Ni₁₂CoFe₃ in P4/mmm by PET-OMat-S (machine-learned potential) => bulk elastic modulus 166 GPa
MoN in F4̄3m by PBEsol+DMFT => largest persistent d-electron local moment in the paramagnet 0.488 μB, maximum equal-time d-shell moment 1.843 μB, effective mass enhancement 1.535
Cs₃PSeS₂ in Cm, ordering with Cm symmetry, 67% of pairs unlike by PBEsol+D3 => calculated energy band gap 2.33 eV
Cu₃Cr in Pmmn, under biaxial strain of +1% in the (001) plane by GGA-PBEsol => total magnetic moment per atom 0.00 Bohr magnetons per atom
In₂NiZr₆ in P6̄2m by GGA-PBEsol => calculated energy band gap 0.00 eV
NbZnAgO₄ in C2, ordered C2 structure by PBEsol+U (remark: doubtful: it includes the strain energy of another functional's geometry) => energy per atom referenced to the I4̄ atomic arrangement -5.324 meV atom⁻¹
Zr₂Lu₂S₇ in Fd3̄m by GGA-PBEsol => minimum optical phonon frequency ω_min at the Γ point (imaginary modes negative) -95.28 cm-1
TaAuBr₆ in R3̄, P = 2 GPa by GGA-PBEsol (remark: doubtful) => directionally averaged hole effective mass (harmonic mean) 0.478 m_e
Pd₂Co in Immm by GGA-PBEsol => magnetocrystalline anisotropy K per atom (K > 0 for an easy axis) 0.011 meV atom⁻¹, MAE density (easy axis if positive) 0.133 MJ/m³, element-resolved orbital moment for the most magnetic element 0.097 μB, polycrystalline Poisson's ratio ν (Hill average) 0.320, longitudinal sound speed in the polycrystalline material 5.353 km s⁻¹, polycrystalline shear wave velocity 2.752 km s⁻¹
BiSnInMg in P4mm by SevenNet-l3i5 (machine-learned potential) => mean atomic volume 27.4 Å³/atom
C₄₂F₂₈ in P1̄ by r2SCAN+D3(BJ) => formation energy from the elements -0.72 eV/atom
OsRu₃Te₄Se₄ in C2/m by r²SCAN => shortest Os–X distance (X in the first shell) 2.502 Å, longest Os–neighbour distance in the first coordination sphere 2.608 Å
ordered PbSn₀.₅Si₀.₅P₂ in I4̄ by GGA-PBEsol (remark: doubtful: the gap is so narrow that the bands may be inverted) => CBM effective mass 0.20 m_e
Au₄ScCa₃ in P4/mmm, under biaxial strain of -3% in the (001) plane by vdW-DF-cx => density of states within about 0.2 eV of the Fermi energy 0.697 states/eV per atom
Cd3BeTe4 in R3m by mBJ => calculated energy band gap 1.92 eV
alpha′-InAg₃ by GGA-PBEsol => density of states within about 0.2 eV of the Fermi energy 0.295 states/eV per atom, average electron speed at the Fermi level 12.24 10⁵ m/s, G_Hill 26.93 GPa, Hill-averaged Young's modulus 74.35 GPa, C11 119.5 GPa, C12 95.50 GPa [observed: InAg3 (alloy, P63/mmc): Young's modulus = 82.3 GPa (303 K, nanoindentation)]